Calculated properties

| formula | symmetry | system | observed | method | remark | result |
|---|---|---|---|---|---|---|
| WMoN2 | P3m1 | - | - | revPBE | without LO-TO splitting | highest optical phonon frequency at Γ 706 cm-1 |
| HfTiSe4 | R-3m | - | - | DFT-PBEsol | - | heat of formation -0.90 eV/atom |
| 4H-carborundum | P63mc | - | SiC (3C (zinc blende), F-43m): highest zone-centre phonon = 797.5 cm⁻¹ (292 K, FTIR reflectance) | DFT (LDA) | without LO-TO splitting | highest optical phonon frequency at Γ 918 cm-1 |
| AlBN2 | R3m | biaxially strained by +1% in the (0001) plane | - | GW (G0W0 from PBE) | - | calculated direct gap Eg,dir 5.535 eV |
| V3InO6 | R3 | spins alternating (10-10) planes | - | DFT-PBE | - | density 2.620 g cm⁻³; mean distance to the closest neighbouring atom 1.767 Å |
| RbYCrO4 | P4/nmm | - | - | PBE+U | - | maximum site-projected spin moment 2.070 Bohr magnetons |
| Nb2Si3C5 | R3m | 6 GPa | - | DFT-PBEsol | - | mean atomic volume 11.4 Å3/atom |
| MoSSe | P-3m1 | under uniaxial strain of +4.5% in the [0001] direction, other dimensions fixed | - | GFN1-xTB (tight binding) | doubtful: it relaxed to a cell whose proportions differ from the given one's by over 8% | E(ε) − E(0) 6.562 meV per atom; applied uniaxial stress (σ > 0 for tension) 2.081 GPa |
| WMo3N4 | P-3m1 | [1-100] axis strained uniaxially by +2% | - | PET-MAD-S 1.6 (machine-learned potential) | - | mean atomic volume 10.1 Å3/atom |
| PtPd4NiSi3 | Pm | - | - | SevenNet-0 (machine-learned potential) | doubtful: it relaxed to a cell whose proportions differ from the given one's by over 8% | compression modulus 169 GPa |
| MgZnO2 | R-3m | biaxially strained by -1% in the (0001) plane | - | mBJ | - | CBM effective mass 0.39 m₀ |
| SnGe3Si2N8 | Pm | - | - | DFT-PBEsol | doubtful | directional harmonic mean hole mass ⟨1/mh*⟩⁻¹ 1.835 m₀ |
| tungsten monophosphide | P-6m2 | biaxially strained by +1.5% in the (0001) plane | - | DFT-PBE | - | lowest optical phonon frequency at Γ (imaginary shown as negative) 375.4 cm-1 |
| GaAl2P3 | P3m1 | - | - | GW (G0W0 from LDA) | - | calculated direct gap Eg,dir 2.962 eV |
| WC-type hafnium(III) nitride | - | - | HfN (Fm-3m): bulk modulus = 260 GPa | DFT-PBEsol | - | compression modulus 259 GPa |
| IrCu2NiAl4 | Pmm2 | - | - | DFT (LDA) | - | D(E) averaged from about 0.2 eV below to about 0.2 eV above EF 0.309 states/eV per atom |
| KLaHf2O6 | Amm2 | - | - | MACE-MPA-0 (machine-learned potential) | - | mean atomic volume 14.1 Å3/atom |
| W2Mo2Se7Te | Pm | biaxially strained by +0.75% in the (100) plane | - | GFN1-xTB (tight binding) | doubtful: it relaxed to a cell whose proportions differ from the given one's by over 8% | mean atomic volume 19.4 Å3/atom |
| hcp Ag | P63/mmc | - | volume = 17.81 Å³/atom (diffraction) | PBE+D3(BJ) | - | mean atomic volume 16.9 Å3/atom |
| Ge3Sn | P-6m2 | - | - | MACE-MPA-0 (machine-learned potential) | - | compression modulus 60 GPa |
| SnGe2 | P3m1 | - | - | DFT-PBEsol | - | compression modulus 56 GPa |
| Ta3SbO10 | Pm | - | - | DFT-PBE | doubtful | directional harmonic mean hole mass ⟨1/mh*⟩⁻¹ 2.216 m₀ |
| Te2MoO9 | P-3m1 | 9 GPa | - | DFT-PBE | - | CBM effective mass 0.22 m₀ |
| MgY2O4 | I4/mmm | - | - | HSE06@PBE | - | calculated direct gap Eg,dir 4.972 eV |